DFT results

| compound | symmetry | case | measured | method | computed band gap [eV] |
|---|---|---|---|---|---|
| tungstenite (tungsten(IV) sulfide) | P6₃/mmc | +2.25% shear strain between [0001] and [1-100] | WS2 (layered van der Waals crystal, P63/mmc): band gap = 1.4 eV (300 K, ionic liquid-gated ambipolar transistor transfer curves) | HSE06+D3 | 1.66 |
| M'-lutetium orthotantalate | - | +1.2% biaxial strain in the (100) plane | - | HSE06 | 5.85 |
| Sr₂CdO₂Br₂ | C2/m | - | - | HSE06 | 4.46 |
| beta-trisilicon tetranitride | - | -2% uniaxial strain along [0001] | unstrained Si3N4 (amorphous): band gap = 5.0 eV (approximate value) | DD-r2SCANH | 7.14 |
| TaRuPtNi | Pmmm | - | - | HISS | 0.00 |
| BeZn₂STe₂ | P6₃mc | -3% biaxial strain in the (11-20) plane | - | HSE12s | 1.45 |
| magnesium telluride | R3̄m | +2% uniaxial strain along [11-20], other dimensions held | unstrained MgTe (phase not stated): band gap = 3.6 eV | HSE06+D3 | 2.78 |
| In3Ga4P4As3 | R3m | - | - | HSE12s | 0.85 |
| half-Heusler lithium zinc arsenide | F4̄3m | at 4.5 GPa | LiZnAs (F-43m) at ambient pressure: band gap = 1.51 eV | LDA | 0.83 |
| cadmium silicon diphosphide chalcopyrite | - | - | band gap = 2.2 eV | DD-PBE0+SOC | 1.89 |
| WC-type ruthenium monoboride | - | - | - | TPSS | 0.00 |
| ordered Si₀.₅Sn₀.₅ | Pnnm | - | - | GLLB-SC | 0.47 |
| KAuC₂ | P4₂/mmc | - | - | GW (G₀W₀@r2SCAN) | 3.55 |
| Hf₂TaN₃ | Immm | - | - | HSE06 | 0.00 |
| Mg4ZnO5 | R-3m | - | - | r2SCANh | 5.15 |
| GeH3Cl | Cmc21 | at 6 GPa | - | GW (G₀W₀@HSE06) | 7.14 |
| PdAuAgIn | I4̄m2 | -3.6% biaxial strain in the (100) plane | - | HISS | 0.00 |
| HfZr3CN3 | Pmm2 | - | - | HSE03 | 0.00 |
| Pb5SnTe6 | C2/m | +2.25% biaxial strain in the (100) plane, other dimensions held | - | HSE06 | 0.95 |
| YLu2ScO6 | P1 | - | - | optB88-vdW | 4.43 |
| cubic diamond (carbon) | - | +2.4% biaxial strain in the (110) plane | unstrained C (diamond, Fd-3m): band gap = 5.45 eV (298 K) | CAM-B3LYP | 8.38 |
| LaAuSn | F4̄3m | - | - | HSE06 | 0.35 |
| Ga2Al2BP5 | R3m | - | - | DD-RSH-CAM+SOC | 1.66 |
| Ga₂AsBi | I4̄2d | on the lattice of Al2AsBi | - | HSE06 | 0.00 |